trigonal KAu$_{11}$Ga$_{20}$ intermetallic (P$\bar{3}$m1) by r²SCAN+rVV10, from the Fermi surface -> average plasma frequency ω$_p$ 4.85 eV
Er2HfS5 (Pnma) by r²SCAN+rVV10 -> D$_{calc}$ 7.14 g cm⁻³, energy above the convex hull of competing phases -3 meV per atom
monoclinic CaAgI$_3$ (calcium silver iodide) (C2/m), (001) surface plane by DFT-r2SCAN -> VBM depth below vacuum 6.7 eV
tetragonal GaSe (gallium selenide) (I4/mcm) by HSE06+D3 -> theoretical direct band gap 0.50 eV, theoretical E$_g$^SOC 0.50 eV, D$_{calc}$ 5.28 g cm⁻³, energy above the convex hull of competing phases 141 meV per atom; vs lab value: GaSe (P-6m2): smallest direct gap 2.13 eV (10 K, quoted from Cingolani 1988); GaSe (hexagonal, layered): density 5.03 g/cm³; GaSe (layered): band gap 2.05 eV (300 K, direct)
orthorhombic HfTa$_8$MoGa$_2$ intermetallic (Cccm) by DFT-r2SCAN -> D$_{calc}$ 14.69 g cm⁻³, energy above the convex hull of competing phases 161 meV per atom, cohesive energy 6.85 eV per atom, total density of states (TDOS) at E$_F$ 0.98 per eV per atom
orthorhombic Zr$_2$Se$_2$S (Fddd) by DFT-r2SCAN -> net magnetization 0.0 Bohr magnetons per atom
orthorhombic PtI$_2$ (platinum iodide) (Pnnm), temperature: 300 by r²SCAN+rVV10 -> lattice thermal conductivity along the most conductive direction at room temperature (BTE, r2SCAN) 5.61 W/mK, isotopically pure average lattice thermal conductivity at room temperature (r2SCAN, BTE) 2.11 W/mK, Γ$_{4ph}$/Γ$_{total}$ of heat-carrying phonons at room temperature (r2SCAN, BTE) 28.7 %, Λ at κ$_{cum}$/κ$_L$ = 0.5 (r2SCAN phonon BTE, 300 K) 11.5 nm, r2SCAN phonon thermal conductivity in the a direction at room temperature from Boltzmann transport theory 0.36 W/mK, κ$_{ph}$(300 K) parallel to b from the Peierls–Boltzmann equation at the r²SCAN level 0.36 W/mK
VCr3Si (R3m), temperature: 300 by Boltzmann equation in r²SCAN -> average relative linewidth ⟨Γ/ω⟩ at room temperature from the r2SCAN phonon Boltzmann equation 0.10 %, fractional contribution of intermode tunnelling to κ$_{ph}$ at room temperature from the phonon Boltzmann equation in r2SCAN 0.00 %